DFT results

| crystal | symmetry | observed | method | remark | result |
|---|---|---|---|---|---|
| Pr2ScRhO6 | P21/c | - | r2SCAN meta-GGA | - | electron mass (at 3° from the normal to the ab plane) 0.75 m_e; electron mass (at 3° from a) 1.5 m_e; electron mass (along b) 1.6 m_e |
| marrite (AgPbAsS3) | - | - | r2SCAN meta-GGA | - | mean Bader basin volume (Ag) 21.0 Å³; mean Bader basin volume (Pb) 24.9 Å³; mean Bader basin volume (As) 20.5 Å³; mean Bader basin volume (S) 25.2 Å³ |
| RuRhZnSb | F-43m | - | r2SCAN meta-GGA | - | wavelength (dip in reflectance) 460 nm; reflectance (dip in reflectance) 41 % |
| CaP3O9 | C2221 | - | r2SCAN meta-GGA | - | theoretical band gap 0.40 eV |
| FeIr5 | Cmmm | - | r2SCAN meta-GGA | - | formation energy -0.06 eV/atom |
| CaLaIrGe2 | C2/m | - | r2SCAN meta-GGA | - | permittivity at 633 nm (ε1) 2.4; permittivity at 633 nm (ε2) 13 |
| Cs2S2O6 | P63mc | - | r²SCAN + spin-orbit coupling | - | valence spin splitting 0.00 meV; conduction spin splitting 0.00 meV |
| TaRhPd | I4mm | - | r2SCAN meta-GGA | - | nearest neighbours (Ta–Rh) 2.65 Å; nearest neighbours (Ta–Pd) 2.74 Å |
| YZnInTe3 | Cmcm | - | r²SCAN+rVV10 | - | mean Bader basin volume (Y) 16.2 Å³; mean Bader basin volume (Zn) 16.0 Å³; mean Bader basin volume (In) 29.1 Å³; mean Bader basin volume (Te) 41.2 Å³ |
| Ti5VC4 | C2/m | - | r2SCAN meta-GGA | - | field gradient Vzz (V) -3.22 ×10²¹ V/m²; field gradient's asymmetry (V) 0.00; quadrupole coupling size (V) 4.05 MHz; highest NQR line (V) 0.869 MHz |
| NaYbIrH6 | F-43m | - | r2SCAN meta-GGA | - | electrons per atom (filled shells, Yb 5d) 1.5; band centre from the valence band top (filled shells, Yb 5d) -5.64 eV; electrons per atom (filled shells, Yb 4f) 13.9; band centre from the valence band top (filled shells, Yb 4f) -0.03 eV; electrons per atom (filled shells, Ir 5d) 8.0; band centre from the valence band top (filled shells, Ir 5d) -4.89 eV |
| C10H13ClN4O3 | P-1 | - | r²SCAN+rVV10 | - | theoretical band gap 4.06 eV |
| Ta3V8Mo | P3m1 | - | r2SCAN meta-GGA | - | nearest neighbours (V–V) 2.48 Å; nearest neighbours (V–Mo) 2.86 Å; nearest neighbours (Ta–V) 2.87 Å |
| CoPO4 | Pna21 | - | r²SCAN+U | - | shear modulus 9.2 GPa; Young's modulus 17.3 GPa; Poisson ratio -0.05; density 2.62 g/cm³; hydrostatic bulk modulus 4.7 GPa; universal anisotropy index 1.4 |
| Zn2PAt | I-42d | - | r²SCAN+rVV10 | - | energy above hull 0.0 meV/atom; density 5.87 g/cm³; formation energy with spin-orbit coupling -0.296 eV/atom |
| RbCeZn2Br8 | R-3 | - | r²SCAN+U | - | magnetisation 0.029 T |
| Ba8Ta7O24 | P3m1 | - | r2SCAN meta-GGA | - | mean Bader basin volume (Ba) 22.0 Å³; mean Bader basin volume (Ta) 9.6 Å³; mean Bader basin volume (O) 13.4 Å³ |
| Li6WAs4 | P63mc | - | r2SCAN meta-GGA | - | mean Bader basin volume (Li) 4.0 Å³; mean Bader basin volume (W) 19.2 Å³; mean Bader basin volume (As) 42.0 Å³ |
| FrTbZnSe3 | Cmcm | - | r²SCAN+rVV10 | 4f levels left out | energy above hull 0.0 meV/atom; density 6.22 g/cm³; formation energy with spin-orbit coupling -1.639 eV/atom |
| La4Pt | I4/m | - | r2SCAN meta-GGA | - | electrons per atom (filled shells, La 5d) 2.2; band centre from the Fermi level (filled shells, La 5d) -1.37 eV; electrons per atom (filled shells, La 4f) 0.1; band centre from the Fermi level (filled shells, La 4f) -1.34 eV; electrons per atom (filled shells, Pt 5d) 8.9; band centre from the Fermi level (filled shells, Pt 5d) -3.50 eV |
| cubic perovskite BaRuO3 | Pm-3m | - | r2SCAN meta-GGA | - | states at the Fermi level 0.25 per eV per atom |
| C5H11NO | Fdd2 | volume 8.20 Å³/atom (100 K, diffraction) | r²SCAN+rVV10 | - | volume 7.7 Å³/atom |
| Ba2Sr13 | P-1 | - | r2SCAN meta-GGA | - | elastic constant (C11) 19.1 GPa; elastic constant (C12) 6.6 GPa; elastic constant (C13) 6.8 GPa; elastic constant (C22) 17.9 GPa; elastic constant (C23) 9.3 GPa; elastic constant (C33) 17.0 GPa |
| GaIrSe3 | Pnma | - | r2SCAN meta-GGA | - | band centre from the valence band top (filled shells, Se 4p) -3.30 eV |